Simulation summary

hybrid DFT (HSE06) predicts that a Zn-for-Ti substitution in rutile titanium dioxide (1 out of 8) has a calculated widest gap near the Fermi level of 3.380 eV and a calculated gap between filled and empty levels of 0.000 eV. Experimentally, undoped TiO2 (rutile, P42/mnm) has a band gap of 3.0 eV.
HISS predicts that a Mn-for-Li substitution (site 2 of 2) in defect antifluorite Li<sub>6</sub>CoO<sub>4</sub> (8.33% Mn substitution) has a calculated widest gap near the Fermi level of 2.022 eV, a calculated gap between filled and empty levels of 2.022 eV, a net spin moment of the cell of 10 μB and a largest spin moment on one atom of 4.053 μB.
r2SCAN+rVV10 predicts that Ge_Tl in lithium silver thallium chloride Li2AgTlCl6 in R3 (1 in 4) has a calculated widest gap near the Fermi level of 2.672 eV and a calculated gap between filled and empty levels of 0.278 eV.
HISS predicts that an O-for-F substitution in tetragonal magnesium fluoride (6.25% O substitution) has a calculated widest gap near the Fermi level of 6.003 eV, a calculated gap between filled and empty levels of 6.003 eV, a net spin moment of the cell of 1 μB and a largest spin moment on one atom of 0.811 μB. Measurements on undoped MgF2 (P42/mnm) find a band gap of 12.4 eV (reflectance).
hybrid DFT (HSE06) gives a Tl-for-In substitution in chalcopyrite copper indium sulfide (6.25% Tl substitution) a calculated widest gap near the Fermi level of 1.205 eV and a calculated gap between filled and empty levels of 1.205 eV. Measurements on undoped CuInS2 (chalcopyrite, I-42d) find a band gap of 1.43 eV.
optB88-vdW gives ordered Sb<sub>2</sub>S<sub>0.5</sub>Te<sub>2.5</sub> in Pm, monoclinic a calculated widest gap near the Fermi level of 0.333 eV and a calculated gap between filled and empty levels of 0.333 eV.
DD-r2SCANH predicts that 2H-tin disulfide in P-3m1, trigonal has a calculated widest gap near the Fermi level of 2.605 eV and a calculated gap between filled and empty levels of 2.605 eV. In the lab, it shows a band gap of 2.1 eV (n-type).
TASK predicts that 2H delafossite copper aluminum oxide has a calculated widest gap near the Fermi level of 2.737 eV and a calculated gap between filled and empty levels of 2.737 eV.
hybrid DFT (HSE06) gives the neutral Nb vacancy in Nb<sub>2</sub>Rh<sub>2</sub>InSb in I-42d, tetragonal (24-site supercell) a calculated widest gap near the Fermi level of 0.389 eV and a calculated gap between filled and empty levels of 0.000 eV.
DFT (PBEsol) predicts that Na4BeAlSi4O12Cl in I-4 has a calculated widest gap near the Fermi level of 4.668 eV and a calculated gap between filled and empty levels of 4.668 eV.
DD-r2SCANH predicts that Pb<sub>2</sub>CdSSe<sub>2</sub> in Imm2, orthorhombic has a calculated widest gap near the Fermi level of 1.018 eV and a calculated gap between filled and empty levels of 1.018 eV.
B3LYP+SOC gives ordered HgS<sub>0.5</sub>Se<sub>0.5</sub> in I-42d, tetragonal a calculated widest gap near the Fermi level of 0.398 eV and a calculated gap between filled and empty levels of 0.398 eV.